How well do first-principles methods describe C5H7N3O3 (P21/c)?

Volume. Calculations give 8.91 Å³/atom with r²SCAN+rVV10, 9.076 Å³/atom with rVV10, 9.088 Å³/atom with r²SCAN+D3(BJ), 9.137 Å³/atom with SevenNet-0+D3(BJ) (machine-learned potential) and 8.844 Å³/atom with optB88-vdW. Experiment gives 9.42 Å³/atom (90 K, diffraction), 9.69 Å³/atom (200 K, diffraction) and 9.51 Å³/atom (120 K, diffraction).